Within r²SCAN, DyPt8P2 (C2/m) is found to have a bulk elastic modulus of 197 GPa.
CdMg2Se4Zn (I-42m) was studied in Boltzmann equation in the hybrid HSE06, where its relative weight of the Wigner coherence term in κ_lat at 300 K (BTE with the HSE06 hybrid functional) equals 1.12 %, its ratio of maximum to minimum directional lattice thermal conductivity at 300 K from the Boltzmann transport equation with HSE06 equals 1.25, its LTC in the most thermally resistive direction at 300 K from the phonon Boltzmann equation at the HSE06 level equals 6.83 W/m-K, its average phonon broadening relative to mode frequency at 300 K from the BTE with the HSE06 hybrid functional equals 0.85 % and its Tr(κph)/3 at 300 K at the HSE06 level equals 8 W/m-K.
Within r²SCAN, yttrium dititanate (P21/c) is found to have a static relative permittivity of 12.9.
Within Boltzmann equation in r2SCAN, with Mg's mass set to 72.6, GeMg2N4Sn (Pc) (temperature: 300, mass of: Mg, mass: 72.6) is found to have a relative coherence contribution to the lattice thermal conductivity at 300 K (BTE, r2SCAN, one element's mass changed) of 0.35 %, a four-phonon scattering fraction for heat-carrying modes at 300 K from the Boltzmann transport equation with r2SCAN and an altered atomic mass for one element of 2.8 %, a phonon MFP at 50% κL accumulation at 300 K from the r2SCAN BTE with the atomic mass of one element modified of 317.9 nm, a BTE-calculated LTC along the a axis at 300 K using r2SCAN with one element assigned a different mass of 44.58 W/m-K, a κL along b at 300 K (r2SCAN, phonon BTE, modified mass for one element) of 44.12 W/m-K and a phonon thermal conductivity in the c direction at 300 K from the BTE with r2SCAN force constants and one element assigned a different mass of 49.11 W/m-K.
The (20-1) face of Bi2O2Sr2Te3 (C2/m) was studied in r²SCAN, where its surface energy γ equals 0.18 J/m².
silver orthosilicate (P42/n) was studied in G₀W₀@r2SCAN (with r2SCAN's spin-orbit coupling added), where its theoretical direct QP gap (G₀W₀+SOC) equals 2.56 eV and its lowest direct bandgap relative to the fundamental bandgap (one-shot GW with spin-orbit interaction) equals 0.55 eV.
Within r²SCAN, the (102) surface of Hf3Al2 (P42/mnm) is found to have an electron work function of 3.88 eV.
Within r²SCAN, TeV3 (Pm-3n) is found to have a r.m.s. velocity on the Fermi surface of 3.63 10⁵ m/s, an ωp,a of 3.80 eV, an unscreened plasma frequency along b of 3.80 eV and a c-axis plasma frequency of 3.80 eV.
Within r²SCAN, NiP3W2 (C2/m) is found to have a bulk elastic modulus of 216 GPa.
Within evGW0, As2SeTe2 (R-3m) is found to have a theoretical energy gap of 0.73 eV. Measurements on As2SeTe2 (amorphous) find an optical gap of 0.83 eV (298 K, glass; edge at 15% transmission, 0.178 cm thick (absorption about 8 cm-1), optical transmission).
B2 ScZn was studied in r²SCAN, where its mean atomic volume equals 18.5 Å³/atom. As measured, it has a volume of 18.80 Å³/atom (diffraction).
AsGe2P3Zn2 (C2) (temperature: 300, grain: 50, mass of: Zn, mass: 24.3) was studied in Boltzmann equation in r2SCAN+rVV10, with Zn's mass set to 24.3, where its direction-averaged κL (50 nm grains, 300 K, r²SCAN phonon BTE, one element's mass changed) equals 7.40 W/m-K.
cadmium chromate (Cmcm) was studied in BSE on r2SCAN, where its O K-edge XLD equals 3.36 Mb and its redshift of the first oxygen K-edge peak from the conduction band onset by the Bethe-Salpeter equation equals 2.8 eV.
Within r²SCAN, the (116) face of Co4Fe2GeMn (I4/mmm) is found to have a surface energy γ of 2.44 J/m².
InNa6Sn2 (R-3m) was studied in r²SCAN, where its mean atomic volume equals 29.6 Å³/atom.
Be2Te3Zn (Cc) was studied in a thermal average over PBEsol's bands (fitted to HSE06's, with spin-orbit coupling), where its hole conductivity effective mass (HSE06 bands) equals 0.431 mₑ.